How well do first-principles methods describe Ba2Ag2CoO2Se2 (I4/mmm)?

Band gap
- expt.: 1.49 eV (optical)
- calculated, N12: 0.00 eV
- calculated, mBEEF: 0.00 eV
- calculated, PBEsol: 0.00 eV
- calculated, r2SCAN+SOC: 0.00 eV
- calculated, PBEsol+DMFT: 1.60 eV
- calculated, r2SCAN: 1.20 eV
- calculated, rVV10: 0.00 eV
- calculated, LDA: 0.00 eV
- calculated, GW (G0W0 from r2SCAN): 1.78 eV

Lattice constant a
- expt.: 4.223 Å (298 K, diffraction)
- expt.: 4.215 Å (298 K, time-of-flight powder neutron diffraction)
- expt.: 4.223 Å (298 K, powder X-ray diffraction)
- calculated, r2SCAN: 4.177 Å
- calculated, PBEsol: 4.029 Å

Volume
- expt.: 19.85 Å³/atom (298 K, diffraction)
- calculated, SevenNet-0 (machine-learned potential): 20.61 Å³/atom
- calculated, r2SCAN: 20.05 Å³/atom
- calculated, PBEsol: 18.99 Å³/atom
- calculated, SevenNet-l3i5 (machine-learned potential): 20.56 Å³/atom
- calculated, PET-OMat-S (machine-learned potential): 20.63 Å³/atom

Lattice constant c
- expt.: 20.036 Å (298 K, diffraction)
- expt.: 20.019 Å (298 K, time-of-flight powder neutron diffraction)
- calculated, r2SCAN: 20.8 Å
- calculated, PBEsol: 21.06 Å